Computed values

Ba-Cu-Sn compound BaCuSn in P6_3/mmc, Ni incorporated on the Cu sublattice (Ni_Cu), substitution level 1/8
functional: BEEF-vdW
N(E) within ~0.4 eV of E_F: 0.749 states/eV per atom

Ti5Si4 (titanium silicide) in P4_12_12
functional: DFT (r2SCAN)
formation energy: -0.8 eV/atom
lab value: formation enthalpy -707 kJ/mol (direct reaction calorimetry)